Simulation summary

## PdCu2Ag (space group #123)
vdW-DF3-opt1 results
volume: 13.6 Å³ per atom

## Au3Ag2 (space group C2/m), -2.4% biaxial strain in the (001) plane
SevenNet-l3i5 (machine-learned potential) results
volume: 17.9 Å³ per atom

## Sc6AlGaN2 (space group #225)
GGA-PBEsol results
volume: 16.5 Å³ per atom

## La2CF2 (space group #164)
GGA-PBEsol results
volume: 17.7 Å³ per atom

## TlCdInBr6 (space group #149)
DFT-LDA results
remark: doubtful: it relaxed to a cell whose proportions differ from the given one's by over 8%
volume: 30.5 Å³ per atom

## BaPdZnGa (space group #160)
SCAN+rVV10 results
volume: 23.9 Å³ per atom

## Pb4GeSn3 (space group #38), -0.8% biaxial strain in the (010) plane
r²SCAN results
volume: 36.5 Å³ per atom

## NiSn (space group P63/mmc)
optB88-vdW results
volume: 17.5 Å³ per atom
measured: volume = 18.18 Å³/atom (diffraction)

## CsPbSbBr6 (space group #149)
r²SCAN results
volume: 44.3 Å³ per atom

## MnGa (space group #198)
GGA-PBEsol results
volume: 13.0 Å³ per atom

## SrAs2Se2S2 (space group #1)
GGA-PBEsol results
volume: 26.7 Å³ per atom

## NbCdI4 (space group #12)
DFT-LDA results
volume: 31.3 Å³ per atom

## PbHfO3 (space group #148)
GGA-PBEsol results
volume: 16.5 Å³ per atom
measured: PbHfO3 (Pbam): volume = 14.12 Å³/atom (diffraction)

## InGaAl3As5 (space group #160)
PET-MAD-S 1.6 (machine-learned potential) results
volume: 24.0 Å³ per atom

## FrLuSe2 (space group #194)
PET-MAD-S 1.6 (machine-learned potential) results
volume: 32.5 Å³ per atom

## Sb2AsSe (space group #12)
GGA-PBEsol results
volume: 24.6 Å³ per atom

## Lu2Nb2S3O5 (space group #1)
GGA-PBEsol results
volume: 15.3 Å³ per atom

## K2BaSnI6 (space group #146), -1.6% uniaxial strain along [11-20]
r²SCAN results
volume: 49.1 Å³ per atom

## stannite Cu2HgSnS4, -1.6% uniaxial strain along [100]
HSE results
volume: 21.5 Å³ per atom

## ZrCoNiSi2 (space group I-4m2), -1% uniaxial strain along [001]
HISS results
volume: 13.5 Å³ per atom

## CuPt-ordered GaAlAs2, at 1.5 GPa
GGA-PBEsol results
volume: 22.4 Å³ per atom

## Zn5Se3STe (space group #8), -1% biaxial strain in the (001) plane
DFT-LDA results
volume: 22.0 Å³ per atom

## Sr2InTaO6 (space group Fm-3m)
HSE results
volume: 13.6 Å³ per atom
measured: volume = 13.84 Å³/atom (diffraction)

## SrMg2BiSb (space group #63)
PET-OMAD-S (machine-learned potential) results
volume: 29.3 Å³ per atom